DFT results

According to AM05, TaVN2 (Imm2) (remark: doubtful: it includes the strain energy of another functional's geometry) has a formation energy per atom of -1.25 eV per atom. At the PBE level, CoMn15 (Pm-3m) (remark: doubtful: it includes the strain energy of another functional's geometry) shows a formation energy per atom of 0.11 eV per atom. According to PBEsol, WCuO3 (Pm-3m) (remark: without LO-TO splitting) has a maximum zone-center phonon frequency (no LO-TO splitting) of 676 cm^-1. At the PET-OMAD-S (machine-learned potential) level, Cu2AgGe (Pm) (-3% strain applied along the [010] axis) shows a volume of 13.9 Å^3/atom. According to PBEsol, BaMn2As2 (I4/mmm) (at 20 GPa) has a magnetic moment per atom of 0.59 μB/atom. At the LDA level, Cu4Na2S3 (C2/m) (biaxially strained by +2.4% in the (010) plane) shows a calculated VBM–CBM gap of 0.00 eV. According to PBE, AgAuNi2 (C2/m) (ferromagnetic) has a D(E) averaged from about 0.4 eV below to about 0.4 eV above EF of 1.098 states/eV per atom, a spin polarization near EF of -49.06 % and a maximum atom-resolved spin moment of 0.433 μ_B. According to r²SCAN, Sn4Au2NiCo (P2/m) has a smallest first-neighbour distance of gold of 2.648 Å and a maximum first-shell Au–neighbour separation r_max of 2.857 Å. At the PBE level, InCuSe2 (Amm2) shows a volume of 25.5 Å^3/atom. Experimentally, InCuSe2 (I-42d) has a volume of 24.29 Å³/atom (diffraction). According to SevenNet-0+D3(BJ) (machine-learned potential), Nb2O5 (Pmmn) has a volume of 14.5 Å^3/atom. In the lab, Nb2O5 (C2/c) shows a volume of 11.91 Å³/atom (diffraction). At the GW (G₀W₀@PBE) level, AlPO4 (I-4) shows a calculated minimum direct energy gap of 8.970 eV. At the PBEsol level, Al5BN3Sb3 (Cm) (at 3 GPa) shows a D_calc of 4.887 g cm⁻³, an average nearest-neighbor distance of 2.059 Å and a mean bond length between the Sb site and its 4 nearest neighbours of 2.776 Å.